Ruddlesden-Popper Sr3Mo2O7 in I4/mmm, +1% biaxial strain in the (001) plane
functional: PBE
remark: doubtful
E_strained − E_unstrained: 1.915 meV/atom

InAlGa2Y2N6 in P1, No. 1, -0.75% uniaxial strain along [001]
functional: LDA
unit cell dimension a: 5.250 Å
lattice parameter b: 5.917 Å
unit-cell edge length c: 5.890 Å
mass density: 5.659 g/cm^3
mean nearest-neighbour (NN) spacing: 1.973 Å
shortest Y nearest-neighbour distance: 2.208 Å

V2NbHfO8 in C2/m, No. 12, on the lattice of HfNbIr2O8
functional: PBE
remark: doubtful
density of states N(E) averaged over approximately EF ± 0.4 eV: 0.494 states/eV per atom
spin polarisation in the vicinity of the Fermi level: 99.12 %

delta-WN
functional: AM05
heat of formation: -0.4 eV/atom
lab value: formation enthalpy -24.5 kJ/mol, or -0.127 eV/atom (δ, WC-type, 298 K)

Ni2Mn5Cr5O16 in Cm, No. 8
functional: PBE+U
unit cell dimension a: 10.51 Å
lattice parameter b: 6.046 Å
unit-cell edge length c: 10.47 Å
cell angle beta (conventional cell): 109.2 deg

Ga2Al2PAs3 in P-4m2, -1% biaxial strain in the (001) plane
functional: optB88-vdW
remark: doubtful
electron effective mass m*: 0.12 mₑ

GaBPSb in P3m1, No. 156, +1.6% biaxial strain in the (10-10) plane, other dimensions held
functional: LDA
lowest zone-centre optic mode frequency (negative when imaginary): 78.01 cm⁻¹

SiGe in Cm
functional: AM05
heat of formation: 0.0 eV/atom

AlBN2 in Pmmn, at 3 GPa
functional: rev-vdW-DF2
longest N bond length in the first coordination shell: 1.539 Å
volume change: -5.196 %

HfVO4 in P21/c, +0.8% uniaxial strain along [010]
functional: PBEsol
unit cell dimension a: 5.499 Å
lattice parameter b: 4.729 Å
unit-cell edge length c: 5.519 Å
mass density: 7.388 g/cm^3
mean nearest-neighbour (NN) spacing: 1.937 Å
shortest O nearest-neighbour distance: 1.902 Å

NiPtFeCr in Pmm2, No. 25, +1.5% biaxial strain in the (100) plane, other dimensions held
functional: PBEsol
total magnetic moment per atom: 0.0 μ_B/atom

Sn3Sb4 in P63/m
functional: PBEsol
B0: 49 GPa

TiHfI8 in P2, No. 3
functional: PBE+D3(BJ)
mass density: 5.413 g/cm^3
mean nearest-neighbour (NN) spacing: 2.713 Å
unit cell dimension a: 6.896 Å
lattice parameter b: 8.237 Å
unit-cell edge length c: 7.055 Å
cell angle beta (conventional cell): 108.1 deg

AuPt in R-3m, No. 166, -0.8% biaxial strain in the (0001) plane
functional: PET-OMAD-S (machine-learned potential)
E_strained − E_unstrained: 1.904 meV/atom
average in-plane normal stress (+ tensile, − compressive): -2.483 GPa

CoCd3Se2S2 in Amm2, No. 38, no spin
functional: PBE
unit cell dimension a: 4.140 Å
lattice parameter b: 8.407 Å
unit-cell edge length c: 11.41 Å
mass density: 5.171 g/cm^3
mean nearest-neighbour (NN) spacing: 2.418 Å

C15 Pt2Na
functional: r2SCAN
atomic volume: 18 Å³ per atom
lab value: volume 17.45 Å³/atom (diffraction)

Mn3BN3 in P4/mmm, on the lattice of Zn3BN3
functional: PBEsol
density of states N(E) averaged over approximately EF ± 0.2 eV: 0.499 states/eV per atom
spin polarisation in the vicinity of the Fermi level: 35.86 %
maximum local spin moment: 3.600 μ_B

MoZrTi2C4 in C2/m, No. 12, +0.75% biaxial strain in the (001) plane
functional: r2SCAN
density of states N(E) averaged over approximately EF ± 0.2 eV: 0.332 states/eV per atom
E_strained − E_unstrained: 2.163 meV/atom
average in-plane normal stress (+ tensile, − compressive): 4.363 GPa

ZnH2O2, sheet
functional: PBEsol+D3(BJ)
electron effective mass m*: 0.48 mₑ

InPO4 in Pnma, No. 62, -2.4% uniaxial strain along [010]
functional: LDA
atomic volume: 12 Å³ per atom
lab value: unstrained InPO4 (Cmcm): volume 11.75 Å³/atom (diffraction)

NiRu2 in P-3m1, No. 164
functional: LDA
density of states N(E) averaged over approximately EF ± 0.2 eV: 1.343 states/eV per atom
mean magnitude of the group velocity on the Fermi surface: 3.765 10⁵ m/s

TaAlSr2O6 in R-3, No. 148
functional: r2SCAN
remark: doubtful: it includes the strain energy of another functional's geometry
heat of formation: -3.4 eV/atom

GeSiN2O in P21, No. 4, +1.5% biaxial strain in the (100) plane
functional: revPBE+D3(BJ)-ATM
atomic volume: 13 Å³ per atom

Al2BiLaO6 in Fm-3m, No. 225, on the lattice of LaYAl2O6
functional: SevenNet-l3i5 (machine-learned potential)
B0: 212 GPa